Calculated properties

orthorhombic CsCdP (Cmcm, #63); r²SCAN; cell volume per atom: 37.8 Å³ per atom
tetragonal ZrGeO4 (I4_1/a, #88); r²SCAN; cell volume per atom: 10.5 Å³ per atom [measured: volume = 10.41 Å³/atom (diffraction)]